Crystal; Symmetry; Case; Method; Volume [Å³ per atom]; expt.
KSe2Y; No. 164; -; DFT-LDA; 27.3; -
Pb5S4Se; No. 166; -; N12; 26.6; -
Sr2Rh3Zn; R-3m; -; r2SCAN meta-GGA; 19.1; -
Cu2PdSn2; No. 187; -; AM05; 17.6; -
AgCu7O4; No. 12; -; HSEsol; 13.8; -
Ge7S5SeTe; R3m; -; MACE-MPA-0 (machine-learned potential); 22.5; -
MoTa3; No. 71; at 8 GPa; rVV10; 17.4; -
orthorhombic tridymite (O2Si); No. 20; at 3 GPa; HSE06 hybrid DFT; 13.7; O2Si (C2221) at ambient pressure: volume 15.08 Å³/atom (diffraction)